Computed values

With r²SCAN, we obtain for Cr3Te2Se2 [C2/m] (ferromagnetic order) a magnetization M of 1.4 μB per atom.
Calculations on α′-CoFe (biaxially strained by +3% in the (110) plane) with HSE yield a magnetization M of 2.5 μB per atom. When unstrained CoFe (CuZn type, Pm-3m) is measured, the saturation moment per atom is 2.35 μB (0 K, ordered state).
Calculations on uranium digermanide (UGe2) [Cmmm] (biaxially strained by +4.5% in the (100) plane) with GGA-PBEsol yield a magnetization M of 0.6 μB per atom. In the lab, unstrained UGe2 (Cmmm) shows a saturation moment per atom of 0.5 μB.
With r²SCAN, we obtain for Fe5Co2Pd [I-4m2] (remark: doubtful: the cells may differ in a second way, such as a distortion that only some of them made, so their differences needn't come from the stated change) a magnetization M of 2.2 μB per atom.
Calculations on Na2AuCoO4 [Pm] (4 GPa) with GGA-PBEsol yield a magnetization M of 0.0 μB per atom.
Calculations on Cr2Ru3Rh3Hg4 [Pmmm] (on the lattice of Cr2Ru3Rh3Zn4) with r²SCAN (remark: doubtful) yield a magnetization M of 0.4 μB per atom.
Calculations on Co3Pt [I4/mmm] with BEEF-vdW yield a magnetization M of 1.4 μB per atom.
With LDA+U, we obtain for LiMgFeO3 [Imm2] (+0.75% axial strain in the [001] direction) a magnetization M of 0.0 μB per atom.
With HSE, we obtain for Sr2SnRuO6 [C2/m] a magnetization M of 0.2 μB per atom.
With LAK, we obtain for double perovskite Pb2FeMoO6 (lattice parameters set to Ba2FeMoO6 values) (remark: doubtful) a magnetization M of 0.4 μB per atom.
Calculations on Zr2FeIr2CoAl2 [P-4m2] with GGA-PBEsol yield a magnetization M of 0.1 μB per atom.
Calculations on lanthanum vanadite (LaVO3) [Imma] with r²SCAN yield a magnetization M of 0.0 μB per atom.
Calculations on Ni10HgAu [C2/m] ([010], [100] shear strain component = +6.75%) with HSE12s (remark: doubtful: the cells may be in different spin or electronic states, so their differences needn't come from the stated change) yield a magnetization M of 0.8 μB per atom.
With DFT-LDA, we obtain for CrCoPd6 [P4/mmm] (remark: not the ground state) a magnetization M of 0.7 μB per atom.
With r²SCAN, we obtain for PdRuF6 [P312] a magnetization M of 0.0 μB per atom.
Calculations on Co3Pd2Ni [Imma] with r2SCAN+rVV10 yield a magnetization M of 1.2 μB per atom.
Calculations on Li3CeSb2 [P-3m1] ([11-20], [1-100] shear strain component = +3.6%) with r2SCAN+SOC yield a magnetization M of 0.2 μB per atom.
With revTPSS, we obtain for potassium oxopentachloromolybdate(V) (K2MoOCl5) [I4mm] a magnetization M of 0.1 μB per atom.
Calculations on VSnTaS6 [Cm] with rev-vdW-DF2 yield a magnetization M of 0.1 μB per atom.
Calculations on FeF3 [Pm-3m] (spins parallel) with LDA (VWN) yield a magnetization M of 1.1 μB per atom.
With r2SCAN-L, we obtain for Mn2AlSi [I4/mmm] (ferromagnetic (100) planes stacked antiferromagnetically) a magnetization M of 0.0 μB per atom.
With GGA-PBEsol, we obtain for LaRu2FeO6 [R3] (+2.4% biaxial strain in the (0001) plane) a magnetization M of 0.3 μB per atom.
Calculations on Co5Ni3 [Cmmm] with WC yield a magnetization M of 1.3 μB per atom.
With HISS, we obtain for C4H16Cl4FeN2 [P21/c] (1 GPa) a magnetization M of 0.1 μB per atom.
Calculations on Sc3Co2Ga [P4/mmm] (ferromagnetic order) with BEEF-vdW yield a magnetization M of 0.1 μB per atom.
With GGA-PBEsol, we obtain for CoAg2Cu2 [I4/mmm] (biaxially strained by +1% in the (001) plane) a magnetization M of 0.3 μB per atom.
With GGA-PBEsol, we obtain for Sc2Fe2CoAl [C2/m] ((100)-plane biaxial strain: +2%, cell clamped out of plane) a magnetization M of 0.6 μB per atom.
Calculations on SrIr2O6 [P-31m] with r²SCAN yield a magnetization M of 0.2 μB per atom.
Calculations on Mn3Fe2Pt [P3m1] with DFT-LDA (remark: not the ground state) yield a magnetization M of 2.4 μB per atom.
With HSE, we obtain for Hf2TiIrO8 [C2/m] (biaxially strained by -1.5% in the (001) plane) a magnetization M of 0.1 μB per atom.
With optPBE-vdW, we obtain for CdVO3 [I4/mcm] a magnetization M of 0.2 μB per atom. Experiment gives CdVO3 (Pnma) a net moment of 0.2 μB/atom (roughly, at 2 K, by SQUID magnetometry, on a polycrystal).
With HSE, we obtain for TaMnPd6 [P4/mmm] a magnetization M of 0.6 μB per atom.